Computed values

HSE06@PBE predicts that a (100)-oriented theta-aluminum oxide surface (17.2 Å film) has a theoretical E_g^dir of 6.420 eV. Experiment gives bulk Al2O3 (sapphire, R-3c) a band gap of 9.0 eV. PW91 gives CaCd2As2 [P-3m1] a theoretical E_g^dir of 0.203 eV. HSE06@PBE gives tetragonal barium peroxide [#139] a theoretical E_g^dir of 3.947 eV. DFT-PBEsol predicts that zinc-blende InP [F-43m] has a theoretical E_g^dir of 0.591 eV. As measured, it has a band gap of 1.42 eV (zincblende, 0 K). HSE06@PBE predicts that LaYS3 [P3m1] has a theoretical E_g^dir of 3.151 eV. In the lab, LaYS3 (P21/m) shows a band gap of 2.0 eV (at an unstated temperature). HSE06@PBE predicts that a 2D slab of GeBiSbTe4 [#160] (1 layer) has a theoretical E_g^dir of 0.910 eV. Experiment gives bulk GeBiSbTe4 (trigonal, R-3m) a band gap of 0.2 eV. DFT-PBEsol gives monoclinic hafnia [#14] a theoretical E_g^dir of 4.114 eV. When it is measured, the smallest direct gap is 5.61 eV (monoclinic, powder, 300 K, diffuse reflectance). DFT-PBEsol predicts that Zn2AsI [#156] has a theoretical E_g^dir of 0.249 eV. DFT-HSE06 gives a 2D slab of ordered InSe0.5S0.5 [#164] (2 layers) a theoretical E_g^dir of 2.056 eV. DFT-HSE06 gives a (110)-oriented chalcopyrite zinc tin arsenide surface [#122] (4.1 Å film) a theoretical E_g^dir of 1.878 eV. As measured, bulk ZnSnAs2 (I-42d) has a band gap of 0.73 eV. PBE+D3(BJ) gives a 2D slab of LuTlAsCl [#160] (2 layers) a theoretical E_g^dir of 1.649 eV. HSE06@PBE gives a (100)-oriented RbAuI3 surface [#12] (11.7 Å film) a theoretical E_g^dir of 1.385 eV.